Computed values

PBEsol gives Co5Ir2 (space group C2/m) a near-Fermi-level density of states (DOS, window half-width ≈ 0.2 eV) of 1.589 states/eV per atom, an electron spin polarization in an energy window around EF of 0.59 % and a maximum local spin moment of 0.978 μB.

r2SCAN gives Bi2O2Se (space group I4/mmm) (-2.4% uniaxial strain along [100], other dimensions held) a reciprocal of the direction-averaged inverse hole effective mass of 0.499 m_0, an E(ε) − E(0) of 6.230 meV atom⁻¹ and a σ (uniaxial, tension positive) of -4.249 GPa. Experimentally, unstrained Bi2O2Se (I4/mmm) has a hole mass of 0.3 m_e (single crystal, transverse, ARPES).

PET-MAD-S 1.6 (machine-learned potential) predicts that Ga2 S2 Se1 Te1 Zn1 (space group P1, no. 1) has an atomic volume of 24.2 A^3/atom.

PBEsol predicts that CrVO4-type PVO4 (space group Cmcm, no. 63) (↑↓↑↓ spin order) has a mean nearest-neighbor separation of 1.607 Å.

PBEsol predicts that ScNi2InN (space group P4/mmm) has a c33 of 355.4 GPa, a c44 of 37.54 GPa, a VRH Poisson's ratio of 0.333, an isotropic aggregate VP of 5.593 km s⁻¹, a polycrystalline transverse sound velocity of 2.799 km s⁻¹ and an elastic-constant Debye temperature TD of 395.0 K.

M06-SX predicts that HfO2 (space group Pa-3) has a calculated electronic band gap of 6.08 eV. Experimentally, HfO2 (monoclinic, P21/c) has a band gap of 5.7 eV.

HSE06 predicts that La3 N2 Pb1 (space group I4/mmm, no. 139) (at the lattice parameters of La3SnN2) has a calculated electronic band gap of 0.00 eV.

PBEsol gives orthorhombic caesium lead bromide (-2.4% [010] uniaxial strain, lateral dimensions fixed) a strong optical absorption onset E_onset at 10 μm⁻¹ of 3.664 eV, an optical reflectivity at a wavelength of 589 nm of 15.99 %, a n at 589 nm of 2.333, an imaginary part of the refractive index at 589 nm of 0.000, a n at 193 nm of 1.130 and an imaginary part of the refractive index at 193 nm of 0.955.

PET-OMat-S (machine-learned potential) predicts that C1 Cr1 N1 Nb1 (space group P4/mmm, no. 123) has an atomic volume of 10.4 A^3/atom.

r2SCAN predicts that Al1 Cl4 Ga3 S4 (space group Cm, no. 8) (remark: doubtful: it includes the strain energy of another functional's geometry) has an E_f of -1.18 eV per atom.

HSE03 predicts that S8 Ta2 V1 Zr1 (space group P2/m, no. 10) has a maximum local spin moment of 1.779 μB.

r2SCAN+D3(BJ) predicts that As2 Te5 (space group C2/m, no. 12) (under biaxial strain of +2% in the (100) plane) has a cell parameter a of 14.08 Å, a b of 4.090 Å, a c of 9.663 Å, a calculated density of 5.818 g/cm3, a mean nearest-neighbor separation of 2.735 Å and a shortest Te nearest-neighbour distance of 2.687 Å.

PBEsol predicts that WC-type niobium(III) nitride (+0.75% shear, axes [1-100] and [0001]) has a near-Fermi-level density of states (DOS, window half-width ≈ 0.2 eV) of 0.125 states/eV per atom, an E(ε) − E(0) of 0.438 meV atom⁻¹ and a shear stress of 1.759 GPa.

r2SCAN+SOC gives Ba1 Gd1 I1 O6 (space group P312, no. 149) a net magnetization of 0.78 μB/atom.

HSE06 gives Ag2 Al1 Ti3 (space group P4/mmm, no. 123) a frequency of the lowest Γ-point optical mode (negative values denote imaginary frequencies) of 79.88 cm⁻¹.

r2SCAN predicts that TiLi (space group P4/nmm) has an E_f of 0.11 eV per atom.

PBEsol predicts that FeRhCo2 (space group P4/mmm) has an incompressibility of 183 GPa.

TASK gives Cr2 Hf1 N5 Ti2 (space group R3m, no. 160) (remark: doubtful) a near-Fermi-level density of states (DOS, window half-width ≈ 0.2 eV) of 0.290 states/eV per atom, an electron spin polarization in an energy window around EF of -2.60 % and a maximum local spin moment of 2.981 μB.

PET-OMat-S (machine-learned potential) gives Sc2Al3BN6 (space group R3) an atomic volume of 10.8 A^3/atom.

r2SCAN gives Pu2Rh2In (space group P4/mbm) a net magnetization of 2.01 μB/atom.

r2SCAN gives ordered Nb0.375Ta0.625 (space group P4/mmm, no. 123) (at the lattice parameters of V3Ta5) (remark: doubtful) an imaginary part of the refractive index at 589 nm of 3.033.

TASK predicts that Ag1 C2 Na1 (space group P42/mmc, no. 131) has a calculated smallest direct gap of 3.125 eV.

evGW@r2SCAN predicts that HgBr (space group I4/mmm) (on the lattice of HgCl) has a calculated smallest direct gap of 4.281 eV.

r2SCAN gives Mn1 Pt3 (space group P4/mmm, no. 123) (under biaxial strain of +0.8% in the (001) plane) a near-Fermi-level density of states (DOS, window half-width ≈ 0.4 eV) of 0.851 states/eV per atom, a maximum local spin moment of 3.933 μB and an average in-plane stress (tensile positive) of 2.247 GPa. Measurements on unstrained Mn1 Pt3 (Pm-3m) find an ordered moment of 3.6 μB (for Mn, 77 K, neutron diffraction with magnetization).

LDA predicts that Ag2 Ge1 Te4 Zn1 (space group I-42m, no. 121) has a near-Fermi-level density of states (DOS, window half-width ≈ 0.2 eV) of 0.144 states/eV per atom.

MACE-MPA-0 (machine-learned potential) predicts that Ag1 Ni1 Rh4 Zn6 (space group I4/mmm, no. 139) (remark: without LO-TO splitting) has a highest Γ-point phonon frequency of 219 cm⁻¹.

PET-OMat-S (machine-learned potential) predicts that Fe3 Ni7 (space group C2/m, no. 12) (under biaxial strain of +4.5% in the (001) plane) has an E(ε) − E(0) of 38.83 meV atom⁻¹ and an average in-plane stress (tensile positive) of 11.70 GPa.

r2SCAN predicts that C4 Mo1 Nb2 Zr1 (space group R-3m, no. 166) has an atomic volume of 11.4 A^3/atom.

HSE06 gives Pt5 Sn2 (space group P4/mmm, no. 123) (uniaxially strained by -1% along [110]) a calculated electronic band gap of 0.00 eV.

r2SCAN gives F6 Mn2 Pb1 (space group P-31m, no. 162) (at the lattice parameters of PbCo2F6) a net magnetization of 1.11 μB/atom.

r2SCAN predicts that Pb5 S5 Se1 Sn1 (space group Pm, no. 6) (uniaxially strained by -1% along [100]) has an E(ε) − E(0) of 0.336 meV atom⁻¹ and a σ (uniaxial, tension positive) of -0.415 GPa.

SevenNet-l3i5 (machine-learned potential) gives C1 Ga1 O1 Y1 (space group P63mc, no. 186) an incompressibility of 155 GPa.